First-principles data

Formula & Space group & System & Method & Remark & Result & expt. \\
\hline
Ag-Cu-Al compound AgCuAl$_3$ & P3m1 & lithium incorporated on the silver sublattice, 1 out of 6 & r2SCAN & - & average DOS within approximately ±0.4 eV of the Fermi level 0.268 states/eV per atom & - \\
Al$_2$Ti$_4$CN & P$\bar{3}$m1 & neutral carbon antisite on the nitrogen site, periodic cell with 32 atoms & PBE & - & average DOS within approximately ±0.4 eV of the Fermi level 0.429 states/eV per atom & - \\
magnesium palladium phosphide (MgPd$_5$P) & P4/mmm & - & TPSS & doubtful & average DOS within approximately ±0.4 eV of the Fermi level 0.327 states/eV per atom & - \\
gold lead phosphide (Au$_2$PbP$_2$) & Cmcm & neutral phosphorus antisite on the gold site (3-fold site), periodic cell with 30 atoms & SCAN & - & average DOS within approximately ±0.4 eV of the Fermi level 0.295 states/eV per atom & - \\
titanium niobium nitride (TiNbN$_2$) & I4$_1$/amd & - & PBEsol & - & average DOS within approximately ±0.4 eV of the Fermi level 0.451 states/eV per atom & - \\
WTi4C5 & R-3m & - & PBE & - & average DOS within approximately ±0.4 eV of the Fermi level 0.257 states/eV per atom & - \\
ordered Ge$_{1.5}$Si$_{1.5}$C & P3m1 & antimony incorporated on the germanium sublattice (next to 1 Ge and 3 Si), 1 out of 12 & LAK & - & average DOS within approximately ±0.4 eV of the Fermi level 0.133 states/eV per atom & - \\
TaNbS8 & P422 & Se substituting for S, 6.25% Se & optB88-vdW & - & average DOS within approximately ±0.4 eV of the Fermi level 0.240 states/eV per atom & - \\
NiSc & P4/mmm & under +3% of biaxial strain in the (001) plane & WC & - & average DOS within approximately ±0.4 eV of the Fermi level 0.717 states/eV per atom & - \\
W-Au compound W$_5$Au$_3$ & Im$\bar{3}$m & - & WC & - & average DOS within approximately ±0.4 eV of the Fermi level 1.028 states/eV per atom & - \\
lanthanum iron silicide (LaFeSi) & P4/nmm & nickel incorporated on the iron sublattice, 1 out of 8 & LAK & - & average DOS within approximately ±0.4 eV of the Fermi level 0.673 states/eV per atom & - \\
ordered PtS$_{0.5}$Se$_{1.5}$ & P3m1 & - & PBE+D3(BJ) & - & average DOS within approximately ±0.4 eV of the Fermi level 0.235 states/eV per atom & - \\
Li-Mg-Ag compound Li$_3$Mg$_3$Ag$_2$ & Amm2 & indium incorporated on the lithium sublattice (site 1 of 2), 1 out of 12 & PBE & - & average DOS within approximately ±0.4 eV of the Fermi level 0.359 states/eV per atom & - \\
hafnium tantalum telluride (HfTaTe$_4$) & P$\bar{3}$m1 & zirconium incorporated on the hafnium sublattice, 1 out of 4 & r²SCAN+D3(BJ) & - & average DOS within approximately ±0.4 eV of the Fermi level 0.418 states/eV per atom & - \\
Hf-Rh compound HfRh$_3$ & Pm$\bar{3}$m & titanium incorporated on the hafnium sublattice, 1 out of 8 & PBEsol & - & average DOS within approximately ±0.4 eV of the Fermi level 0.911 states/eV per atom & - \\
cobalt nickel silicide (Co$_3$NiSi$_8$) & Cmmm & germanium incorporated on the silicon sublattice (next to 2 Co and 2 Ni), Ge doping level: 3.12% & PBEsol & - & average DOS within approximately ±0.4 eV of the Fermi level 0.262 states/eV per atom & - \\
Pd-Cu compound PdCu$_7$ & Pmmm & - & LDA & - & average DOS within approximately ±0.4 eV of the Fermi level 0.299 states/eV per atom & - \\
(11$\bar{2}$0) hexagonal FeTe surface & - & d$_{slab}$ = 4.0 Å & r2SCAN & - & average DOS within approximately ±0.4 eV of the Fermi level 0.908 states/eV per atom; DOS spin polarization near E$_F$ -12.55 %; maximum spin magnetic moment on a single atom 2.980 Bohr magnetons & - \\
Fe3AlH & Pm-3m & neutral H vacancy, 40-atom cell & RPBE & - & average DOS within approximately ±0.4 eV of the Fermi level 0.692 states/eV per atom; DOS spin polarization near E$_F$ -64.81 %; total spin moment m$_s$ of the cell 49.54 Bohr magnetons; maximum spin magnetic moment on a single atom 2.150 Bohr magnetons & - \\
Co & Fm-3m & - & r2SCAN & - & average DOS within approximately ±0.4 eV of the Fermi level 0.747 states/eV per atom; DOS spin polarization near E$_F$ -66.66 %; maximum spin magnetic moment on a single atom 1.921 Bohr magnetons & Co (cubic close-packed (fcc), nanocrystalline, Fm-3m): ordered moment 1.8 μB (film, 21.6 nm, for Co, 300 K, SQUID magnetometry) \\
Si$_2$CGe & P$\bar{4}$m2 & - & LDA & - & average DOS within approximately ±0.4 eV of the Fermi level 0.182 states/eV per atom & - \\
WC-type NbN & P$\bar{6}$m2 & neutral boron in an interstitial position, periodic cell with 36 atoms & PBE & - & average DOS within approximately ±0.4 eV of the Fermi level 0.202 states/eV per atom & - \\
PdTiMoS6 & Cm & Sb_{S} defect (site 4 of 6), site fraction 1/18 & r²SCAN+D3(BJ)+SOC & - & average DOS within approximately ±0.4 eV of the Fermi level 0.266 states/eV per atom & - \\
TaSiC$_2$ & P3m1 & neutral tantalum vacancy defect, periodic cell with 36 atoms & r2SCAN & - & average DOS within approximately ±0.4 eV of the Fermi level 0.241 states/eV per atom & - \\